Calculated properties

PET-OMat-S (machine-learned potential) gives ordered Si<sub>0.5</sub>Sn<sub>0.5</sub> (P6<sub>3</sub>mc) a VRH shear modulus G of 34.72 GPa, a Hill-averaged Young's modulus of 85.41 GPa, an elastic stiffness constant C<sub>11</sub> of 100.7 GPa, an elastic stiffness constant C<sub>12</sub> of 34.88 GPa, an elastic stiffness constant C<sub>13</sub> of 19.48 GPa and an elastic stiffness constant C<sub>33</sub> of 125.5 GPa.
GGA-PBE predicts that V4Ir7Ge6 (Im-3m) has a cell volume per atom of 15.3 Å³ per atom.
PW91 predicts that MnRu<sub>2</sub>Ge (Fm-3m) (remark: not the ground state) has an average DOS within approximately ±0.2 eV of the Fermi level of 0.615 states/eV per atom, an average electron speed at the Fermi level of 2.980 10⁵ m/s, an electron spin polarization in an energy window around E<sub>F</sub> of 93.60 % and a largest on-site spin moment of 2.861 Bohr magnetons. When MnRu2Ge (Fm-3m) is measured, the ordered moment is 3.8 μB (for Mn, neutron diffraction).
GGA-PBEsol predicts that orthorhombic LaScO3 (Pnma) (remark: doubtful) has a hole effective mass (harmonic mean over directions) of 1.018 m_0.
DFT-LDA gives alpha-NaAlO<sub>2</sub> (remark: doubtful) a hole effective mass (harmonic mean over directions) of 2.139 m_0.
HSE06@PBE gives Pb2Hg2SeTe3 (Cm) a calculated energy gap of 1.18 eV.
GGA-PBE predicts that In<sub>2</sub>GaAlO<sub>6</sub> (P-6m2) (remark: doubtful) has a hole effective mass (harmonic mean over directions) of 1.914 m_0.
SevenNet-l3i5 (machine-learned potential) predicts that CoCu2Al (Cmmm) has an E<sub>f</sub> of -0.09 eV/atom.
revTPSS predicts that pyrite-type PdS<sub>2</sub> has a cell volume per atom of 17.2 Å³ per atom. In experiments on PdS2 (Pbca), the volume is 18.99 Å³/atom (diffraction).
r²SCAN gives TiTaNbC<sub>3</sub> (I4mm) a unit cell dimension a of 3.137 Å, a unit-cell edge length c of 13.28 Å, a crystal density of 9.091 g/cm^3, a mean nearest-neighbor separation of 2.175 Å, a minimum distance from C to its nearest neighbors of 2.160 Å and a maximum first-shell bond length around carbon of 2.297 Å.
GGA-PBE gives Hf<sub>2</sub>Ti<sub>2</sub>CN<sub>3</sub> (Pmm2) (+1.5% biaxial strain in the (010) plane) a cell volume per atom of 11.2 Å³ per atom.
DFT-LDA gives TaWSe<sub>3</sub>Te (P3m1) (+2% uniaxial strain along [1-100]) an average DOS within approximately ±0.2 eV of the Fermi level of 0.574 states/eV per atom.
GGA-PBE gives Sr<sub>3</sub>Ti<sub>2</sub>SnO<sub>9</sub> (P4/mmm) (+1.2% uniaxial strain along [100]) a cell volume per atom of 12.9 Å³ per atom.
DFT-LDA predicts that InAsAl<sub>2</sub>N<sub>4</sub> (P-42m) has a cell volume per atom of 12.5 Å³ per atom.
GGA-PBE gives SrPbRu<sub>2</sub>O<sub>6</sub> (I-42m) (-0.5% biaxial strain in the (001) plane) a cell volume per atom of 12.4 Å³ per atom.
DFT-LDA gives NiAs-type CrTe (remark: doubtful) an average electron speed at the Fermi level of 3.445 10⁵ m/s.
PET-OMat-S (machine-learned potential) gives Mo6PtAl (P-4m2) a cell volume per atom of 15.5 Å³ per atom.
GGA-PBE gives Mg<sub>6</sub>S<sub>3</sub>Te<sub>2</sub>Se (P31m) a K<sub>0</sub> of 44 GPa.
MEAM (force field) predicts that PdNi<sub>7</sub> (Pmmm) has a wavenumber of the lowest-lying optical phonon at the Brillouin zone centre (negative if imaginary) of 78.48 cm⁻¹.
DFT-LDA predicts that Er<sub>2</sub>CuAl<sub>3</sub> (R-3m) (-1.6% uniaxial strain along [0001]) has an average DOS within approximately ±0.2 eV of the Fermi level of 3.918 states/eV per atom, an electron spin polarization in an energy window around E<sub>F</sub> of -87.32 %, a largest on-site spin moment of 2.403 Bohr magnetons, an energy difference ΔE with respect to the unstrained lattice of 2.016 meV atom⁻¹ and a stress along the uniaxial loading direction (positive for tension) of -1.996 GPa.
GGA-PBEsol gives ScCu2GaO4 (P-3m1) (at 6 GPa) a volume change of -3.768 %.
DFT-LDA predicts that ScInSnSiO<sub>7</sub> (P1) has a hole effective mass (harmonic mean over directions) of 3.176 m_0.
GGA-PBE gives PbSrSn<sub>2</sub>O<sub>6</sub> (P4/mmm) a calculated energy gap of 1.48 eV.
GGA-PBE gives Ni (Fm-3m) a total magnetic moment per atom of 0.65 μ_B/atom. Measurements on it find a saturation moment per atom of 0.61 μB (fcc, 0 K).
DFT-LDA predicts that TlSe (I4/mcm) has a unit cell dimension a of 7.821 Å, a unit-cell edge length c of 6.888 Å, a crystal density of 8.934 g/cm^3 and a mean nearest-neighbor separation of 2.846 Å. Experimentally, TlSe (I4/mcm) has a = 8.04, c = 7.01 Å (TlSe type) and a density of 8.2 g/cm³ (tetragonal).
GGA-PBEsol predicts that K<sub>2</sub>NaCl<sub>3</sub> (P-3m1) (+1.5% biaxial strain in the (0001) plane) has a unit cell dimension a of 4.314 Å, a unit-cell edge length c of 10.37 Å, a crystal density of 2.063 g/cm^3, a mean nearest-neighbor separation of 3.001 Å, a minimum distance from K to its nearest neighbors of 3.099 Å and a maximum first-shell bond length around potassium of 3.100 Å.
MACE-MPA-0 (machine-learned potential) predicts that rhombohedral Al2YLuO6 (R32) (remark: without LO-TO splitting) has a top zone-centre optical mode of 754 cm⁻¹.
GGA-PBEsol predicts that Ti2V2CN (C2/m) has an E<sub>f</sub> of -0.95 eV/atom.
PET-OMat-S (machine-learned potential) predicts that Y<sub>2</sub>Sc<sub>2</sub>InN<sub>5</sub> (R3m) has an elastic stiffness constant C<sub>44</sub> of 93.74 GPa.
DFT-LDA gives ZrAgSiAs (P4/nmm) (remark: doubtful: it includes the strain energy of another functional's geometry) an E<sub>f</sub> of -0.59 eV/atom.
GGA-PBEsol gives Ta<sub>3</sub>VC<sub>4</sub> (Pmmm) an average DOS within approximately ±0.2 eV of the Fermi level of 0.386 states/eV per atom.
GGA-PBEsol gives TiO<sub>2</sub> (P3<sub>2</sub>21) a cell volume per atom of 19.7 Å³ per atom. When TiO2 (P42/mnm) is measured, the volume is 10.39 Å³/atom (300 K, diffraction).